Calculated properties

Ag-Al compound AgAl (#176), (0001) facet, 9.4 Å film by LDA -> DOS within ~0.2 eV of EF 0.296 states/eV per atom
Nb-Al compound NbAl8 (#160), far pair by r²SCAN -> unit cell dimension a 8.418 Å, unit-cell parameter c 14.12 Å, shortest Nb···Nb pair distance d_min 4.644 Å
ScAsS3 (#11) by r2SCAN+D3(BJ) -> volume per atom 21.3 Å³ per atom
Fr2Se (francium selenide), film, in (110) orientation,, about 15 Å thick by HSE06 -> E_vac − E_CBM 1.60 eV
Fe-Pt-Ni compound Fe3PtNi2, film, in (110) orientation,, about 7 Å thick (on the ordered crystal's own axes), with W for the outermost Fe by HISS -> DOS within ~0.2 eV of EF 0.332 states/eV per atom, near-EF spin polarization -5.94 %, max. atomic spin moment ms 3.275 μ_B
Sc4RhNi2 (R-3m) by SevenNet-l3i5 (machine-learned potential) -> bulk modulus B 91 GPa
Ga3B2NP4 (R3m), (11-20) surface, 3.4 Å film by r²SCAN -> E_vac − E_CBM 3.78 eV
Ti-Al compound TiAl5 (#12), (100) facet, 11.7 Å film by vdW-DF-cx -> DOS within ~0.2 eV of EF 0.727 states/eV per atom
Ir2Mg4GeSi (#187), Bi_Ge center, 1 in 4 by r²SCAN -> unit cell dimension a 4.277 Å, unit-cell parameter c 8.745 Å, ⟨dNN⟩ (dopant site, 3-fold coordination) 2.605 Å, relative change in volume per atom 2.229 %
Sn2Se3 (Pnma), (010) surface, 6.0 Å film by HSE03 (remark: doubtful: the cells may differ in a second way, such as a distortion that only some of them made, so their differences needn't come from the stated change) -> computed smallest direct gap 1.891 eV
AlBNP (P3m1) by HSE06 -> computed smallest direct gap 2.243 eV
Ba-Sr-Au-Ga compound BaSrAu6Ga4 (#191) by PET-OMat-S (machine-learned potential) -> bulk modulus B 68 GPa
Sr-Cd-Ag compound SrCd6Ag4 (#187) by r²SCAN -> mass per unit volume 8.056 g/cm^3, mean nearest-neighbour distance 2.848 Å, unit cell dimension a 7.863 Å, unit-cell parameter c 4.595 Å, average distance from Ag to its 8 nearest neighbors 2.880 Å
Pt-Sn compound PtSn4 (#125), (001) facet, 11.2 Å film by BEEF-vdW -> computed band gap 0.00 eV; vs lab value: bulk PtSn4 (orthorhombic PtSn4 type, Ccce): band gap = 0 eV (metallic, no gap)
SrCuSi3 (strontium copper silicide) (#107), In_Si center (5-fold site), 1 in 27 by optB88-vdW (remark: doubtful: it includes the strain energy of another functional's geometry) -> energy of substitution 0.29 eV
Sr2AgBi (Fm-3m), (110) surface, 5.6 Å film by r²SCAN -> mean nearest-neighbour distance 3.332 Å, film thickness (nucleus to nucleus) 2.807 Å, shortest interatomic contact 3.293 Å
Sr2FeNbO6 (P21/c), (010) surface, 8.3 Å film by GGA-PBEsol (remark: not the ground state) -> max. atomic spin moment ms 3.695 μ_B
MgGeO3 (P21/m) by HSE06+D3 -> unit cell dimension a 5.523 Å, cell length b 2.974 Å, unit-cell parameter c 7.459 Å, mass per unit volume 3.966 g/cm^3, mean nearest-neighbour distance 1.785 Å, conventional unit cell angle β 97.87 degrees; vs lab value: MgGeO3 (ilmenite, R-3): density = 4.97 g/cm³
SnZnO2 (Pm), (010) surface, 8.5 Å film by r²SCAN -> specific surface energy 0.69 J/m²
ReMoS2Te2 (#44) by r²SCAN -> volume per atom 22.2 Å³ per atom
Mo-Pt-Pd compound MoPt3Pd3 (#176), (0001) facet, 9.0 Å film by GGA-PBEsol -> DOS within ~0.2 eV of EF 0.925 states/eV per atom
Hf2TiGa2 (P4/mbm), (100) surface, 3.5 Å film by PBEsol+DMFT -> highest long-lived on-site d-electron moment in the paramagnetic (PM) phase 1.299 μ_B, instantaneous d-shell moment (maximum over sites) 1.972 μ_B
SrSnO3 (Imma), Ce substituting for Sr, 25% Ce by WC (remark: doubtful: the moment doesn't fit the electron count, so bands are partly filled on this k-mesh) -> total spin moment per cell 0.913 μ_B, max. atomic spin moment ms 0.884 μ_B
CuFe2S3 (Pnma), (010) surface, 9.6 Å film by PBEsol+DMFT -> computed band gap 0.00 eV